Calculated properties

crystal & space group & case & observed & method & remark & result \\
\hline
Mn-Au-Ag compound MnAu6Ag2 & No. 12 & - & - & DFT-PBEsol & - & bulk modulus K 154 GPa \\
ScNbO4 & Pnc2 & Mo substituting for Nb, 1 in 4 & ScNbO4 (P2/c): optical gap = 4.8 eV (from a fit with excitons, not a Tauc plot, at room temperature, by diffuse reflectance, on a powder) & r2SCAN+rVV10 & - & theoretical largest energy gap near the Fermi level 2.166 eV; theoretical electronic gap between occupied and empty levels 0.633 eV \\
Co-Ni compound CoNi & No. 187 & (11-20) slab, 4.9 Å slab & - & BEEF-vdW & doubtful: it includes the strain energy of another functional's geometry & surface energy per unit area 2.5 J m-2 \\
A15 Cr3Ir & - & point defect Nb_Cr, site fraction 1/24 & - & DFT-HSE06 & - & DOS within ~0.4 eV of E_F 0.828 states/eV per atom \\